1. KAlSb4 [Pnma]: HSE06 formation energy -0.30 eV/atom
2. BeZnMgTe3 [Cc, no. 9]: r2SCAN+rVV10 formation energy -0.65 eV/atom
3. Rh3CaTe6 [P-31m, no. 162]: r²SCAN formation energy -0.67 eV/atom
4. Mo5Ba4TlO20 [I41/a, no. 88]: r2SCAN+U formation energy -2.43 eV/atom
5. AlBePTe [R3m, no. 160]: HSE06+D3 formation energy -0.55 eV/atom
6. AgCsTe [Pmma, no. 51]: r²SCAN formation energy -0.76 eV/atom
7. SnTi3NiMgO10 [P-1, no. 2]: HSE06 formation energy -2.63 eV/atom
8. Bi3NaO8 [C2/m, no. 12]: r2SCAN+rVV10 formation energy -1.05 eV/atom
9. PdTi4Te8 [C2/m]: r²SCAN formation energy -0.77 eV/atom
10. InNiPr [P-62m, no. 189]: r²SCAN formation energy -0.48 eV/atom
11. V2SiO4 [Imma, no. 74]: r²SCAN formation energy -2.60 eV/atom
12. Ta29AsN50 [Cm, no. 8]: r²SCAN formation energy -1.18 eV/atom
13. ZnSc4Sb5 [I4/m, no. 87]: r2SCAN+rVV10 formation energy -0.78 eV/atom
14. TiZnAg15P15N32 [I-4, no. 82]: r2SCANh formation energy -0.24 eV/atom
15. Ca2PbSnSe4 [Imm2]: r2SCAN+rVV10 formation energy -1.43 eV/atom
16. Hf8RaC2N8 [Pm, no. 6], without spin polarization: r²SCAN formation energy -1.67 eV/atom
17. Ba3Si2Po6 [R-3c, no. 167]: r²SCAN formation energy -0.99 eV/atom
18. Mo4Ta2C5 [P2/m, no. 10]: r²SCAN formation energy -0.25 eV/atom
19. GeWSiN4 [R3m, no. 160]: r²SCAN formation energy -0.69 eV/atom
20. YAP (AlYO3): r²SCAN formation energy -3.64 eV/atom; vs experiment: formation enthalpy -1813.4 kJ/mol (perovskite, 298 K)
21. Cr2Al2Se5 [P63/mmc, no. 194]: r2SCAN+rVV10 formation energy -0.83 eV/atom
22. Mg6Hf9N16 [I-42m]: HSE06 formation energy -1.56 eV/atom
23. CdAg2GeSe2S2 [Fmm2, no. 42]: r²SCAN formation energy -0.40 eV/atom
24. NbSiBi [P4/nmm, no. 129]: r²SCAN formation energy -0.22 eV/atom
25. AuPt15Ni16Ge7Si24B [P1, no. 1]: r²SCAN formation energy -0.49 eV/atom
26. HfN [P63/mmc, no. 194]: r²SCAN formation energy -1.89 eV/atom; vs experiment: HfN (NaCl type, Fm-3m): formation enthalpy -369.4 kJ/mol
27. brownmillerite GaFeCa2O5: HSE06 formation energy -2.43 eV/atom
28. OsRu7Zr8Te8 [F-43m, no. 216]: r²SCAN formation energy -0.79 eV/atom
29. Ta2N [P-31m]: r²SCAN formation energy -1.03 eV/atom; vs experiment: formation enthalpy -270.7 kJ/mol (298.15 K, combustion bomb calorimetry)
30. Li4Zr9N12 [C2/m]: r²SCAN formation energy -1.66 eV/atom
31. Al5Ru12Zr9Cs2Sb2 [P-4m2, no. 115]: r²SCAN formation energy -0.69 eV/atom
32. Hf20KHTe8 [Pm, no. 6]: r2SCAN+rVV10 formation energy -0.49 eV/atom